Simulation summary

Within GGA-PBEsol, intermetallic SrAg2Al2 (space group I4/mmm) (remark: without LO-TO splitting) is found to have a top optical phonon of 305 cm⁻¹. Within GGA-PBEsol, BaSe3 (space group C2/m) (remark: without LO-TO splitting) is found to have a top optical phonon of 170 cm⁻¹. the indium gallium aluminum phosphide In3Ga3AlP7 (space group R3m) was studied in PET-MAD-S 1.6 (machine-learned potential) (remark: without LO-TO splitting), where its top optical phonon equals 448 cm⁻¹. cubic ZrMgF6 was studied in r²SCAN (remark: without LO-TO splitting), where its top optical phonon equals 657 cm⁻¹. Within WC, intermetallic HfScZn2 (space group Fm-3m) (remark: without LO-TO splitting) is found to have a top optical phonon of 245 cm⁻¹. the calcium tantalum oxide Ca3Ta2O8 (space group R-3m) was studied in GGA-PBEsol (remark: without LO-TO splitting), where its top optical phonon equals 910 cm⁻¹. AuRhPt2Ba2B4 (space group C222) was studied in HSE (remark: without LO-TO splitting), where its top optical phonon equals 597 cm⁻¹. Within GGA-PBEsol, B20 NiSi (space group P213) (-2.4% uniaxial strain along [001]) (remark: without LO-TO splitting) is found to have a top optical phonon of 395 cm⁻¹. Experimentally, NiSi (Pnma) has a highest zone-centre phonon of 398 cm⁻¹ (film, Raman scattering at room temperature). B19 PtNb (ε_[001] = -0.8%, uniaxial) was studied in HSE (remark: without LO-TO splitting), where its top optical phonon equals 214 cm⁻¹. Within PET-OMat-S (machine-learned potential), In7P2As3Sb2 (space group R3m) (ε_[1-100] = -2.25%, uniaxial) (remark: without LO-TO splitting) is found to have a top optical phonon of 294 cm⁻¹. Within GGA-PBEsol, MgCN2 (space group Pnma) (at p = 3 GPa) (remark: without LO-TO splitting) is found to have a top optical phonon of 2165 cm⁻¹. Within GGA-PBEsol, NiSiP (space group F-43m) (remark: without LO-TO splitting) is found to have a top optical phonon of 266 cm⁻¹. Within r²SCAN, ordered GaSe0.75S1.25 (space group P1) ((001) biaxial strain, ε = +1.2%) (remark: without LO-TO splitting) is found to have a top optical phonon of 404 cm⁻¹. Within BEEF-vdW, the tungsten nitride W2N (space group P63/mmc) (remark: without LO-TO splitting) is found to have a top optical phonon of 548 cm⁻¹. Sc2InAl2N5 (space group R-3m) was studied in PET-OMAD-S (machine-learned potential) (remark: without LO-TO splitting), where its top optical phonon equals 707 cm⁻¹. IF5 (space group Cmc21) was studied in HSE06+D3(BJ) (remark: without LO-TO splitting), where its top optical phonon equals 712 cm⁻¹. graphite (C) (space group P63/mmc) (ε_[1-100] = +1%, uniaxial) was studied in vdW-DF3-opt1 (remark: without LO-TO splitting), where its top optical phonon equals 1569 cm⁻¹. As measured, unstrained C (graphite, P63/mmc) has a highest zone-centre phonon of 1588 cm⁻¹ (E1u infrared-active mode, infrared spectroscopy). intermetallic ScAgAlSn (space group Pmmm) (fixed ScAgGaSn cell) was studied in PET-OMat-S (machine-learned potential) (remark: without LO-TO splitting), where its top optical phonon equals 255 cm⁻¹. Within r²SCAN, ScYNa2SeS3 (space group Pm) (remark: without LO-TO splitting) is found to have a top optical phonon of 300 cm⁻¹. the lanthanum cobalt silicide LaCoSi (space group P4/nmm) was studied in SevenNet-0 (machine-learned potential) (remark: without LO-TO splitting), where its top optical phonon equals 362 cm⁻¹. Within GGA-PBEsol, Ga2SeTe2 (space group Cc) ((010) biaxial strain, ε = -1%) (remark: without LO-TO splitting) is found to have a top optical phonon of 267 cm⁻¹. intermetallic MoPt2 (space group Immm) ((100) biaxial strain, ε = +1.6%) was studied in vdW-DF-cx (remark: without LO-TO splitting), where its top optical phonon equals 171 cm⁻¹. Within PET-OMat-S (machine-learned potential), Pd2CuAl (space group I4/mmm) (remark: without LO-TO splitting) is found to have a top optical phonon of 265 cm⁻¹. Within r²SCAN, ordered Mg0.75Cd0.25S0.25Se0.25Te0.5 (space group Cm) (at p = 4 GPa) (remark: without LO-TO splitting) is found to have a top optical phonon of 355 cm⁻¹.